Simulation summary

crystal  space group  system  measured  functional  ΔE<sub>f</sub> [eV/atom]
ErSc3O6  Pc  no spin  -  r²SCAN  -3.8
ThCoGa  P-62m  -  -  r²SCAN  -0.4
Mg<sub>2</sub>PtCd  No. 225  -  -  r²SCAN  -0.5
LiFeS<sub>2</sub>  No. 122  -  -  r2SCAN+rVV10  -0.9
KMn<sub>2</sub>PSe  No. 63  -  -  r2SCAN+rVV10  -0.9
Nb4FeSi  P4/mcc  -  -  r²SCAN  -0.3
vanadium antimonate  No. 33  -  -  r2SCAN+rVV10  -2.1
CdZnGe<sub>2</sub>O<sub>6</sub>  No. 148  -  -  HSE  -1.6
strontium squarate  No. 83  -  -  r2SCAN+rVV10  -1.2
ordered Li<sub>2</sub>Ge<sub>0.5</sub>Si<sub>0.5</sub>  No. 38  -  -  r²SCAN  -0.3
calcium hexaboride  No. 221  -  formation enthalpy -28.6 kcal/mol (298 K)  r²SCAN  -0.5
Co<sub>3</sub>Sn<sub>3</sub>H  No. 187  -  -  r²SCAN  0.2
Na2LuScO4  R-3m  -  -  r²SCAN  -3.1
KSn<sub>2</sub>S<sub>4</sub>  No. 12  -  -  r²SCAN  -0.7
ZnInAsTe  No. 160  -  -  r2SCAN+rVV10  -0.4
HfHCl  No. 166  -  -  r2SCAN+rVV10  -1.2
LiBe2F5  P21  -  -  r2SCAN+rVV10  -3.4
CsClO3  R3m  -  formation enthalpy -412 kJ/mol (at 298 K)  r²SCAN  -0.8
TlLuO2  R-3m  -  -  r²SCAN  -2.6
La<sub>2</sub>Ga<sub>2</sub>I  No. 187  -  -  r²SCAN  -1.1
BaAu<sub>2</sub>Sb<sub>2</sub>  No. 11  -  -  r2SCAN+rVV10  -0.7
Cs<sub>2</sub>Ge<sub>2</sub>Se<sub>5</sub>  No. 215  -  -  r2SCAN+rVV10  -0.8
Mo<sub>5</sub>GeB<sub>2</sub>  No. 140  -  -  r²SCAN  -0.3
lithium magnesium borate  No. 198  -  -  r²SCAN  -2.6